KCoFeF7 in Imma / r²SCAN+U / calculated band gap E_g 1.05 eV
HoRu3B2 in P6/mmm / PBE / ΔH_f -0.47 eV per atom
triclinic AcMoBO6 in P1, no. 1 / r²SCAN+rVV10 / volume 13.4 Å³ per atom
NaBiNi2O6 in P312 / r²SCAN / volume 13.3 Å³ per atom
rhombohedral CuF3 in R-3, no. 148 / r²SCAN+rVV10 (remark: the magnetic order is undecided) / net magnetization 0.50 μB per atom
rhombohedral RbMnCl4 in R-3, no. 148 / HSE06 / calculated band gap E_g 2.52 eV
NSF in P1 / r²SCAN+rVV10 / ΔH_f -0.50 eV per atom
tetragonal K4ZrSe4 in P-421c, no. 114, no spin / PBE / density 2.88 g/cm^3 / crystal binding energy relative to isolated atoms 3.54 eV per atom
monoclinic Li2Mn2O5 in C2/m, no. 12 / r²SCAN+U (remark: the magnetic order is undecided) / maximum local magnetic moment 2.68 μB / saturation magnetic polarisation J_s 0.43 T / ferromagnetic stabilization energy relative to the lowest competing magnetic order -16.2 meV per magnetic atom
trigonal Ne2MoS2 in P-3m1, no. 164 / r²SCAN+rVV10 / ΔH_f -0.61 eV per atom
trigonal LuAlF6 in P312, no. 149 / r²SCAN / net magnetization 0.00 μB per atom
monoclinic Ca5Si2N6 in Cm, no. 8 / r²SCAN / volume 14.1 Å³ per atom; vs lab value: Ca5Si2N6 (C2/m): volume = 14.34 Å³/atom (293 K, diffraction)
AcOF in R-3m / r²SCAN / density 8.17 g/cm^3 / E_compound − E_competing phases -59 meV per atom / crystal binding energy relative to isolated atoms 6.55 eV per atom; vs lab value: AcOF (CaF2 type, Fm-3m): density = 8.28 g/cm³ (X-ray density from lattice constants, X-ray diffraction)
hexagonal Cr2Be3Si in P63/mmc, no. 194 / r²SCAN / density 4.39 g/cm^3 / E_compound − E_competing phases 69 meV per atom / crystal binding energy relative to isolated atoms 4.04 eV per atom / electronic density of states at the Fermi level N(E_F) 0.40 per eV per atom
BaNdFe2O5 in P4/mmm / r²SCAN+U (remark: 4f moments left out) / net magnetization 0.00 μB per atom
rhombohedral Al2GeVO6 in R-3, no. 148 / r²SCAN / net magnetization 0.00 μB per atom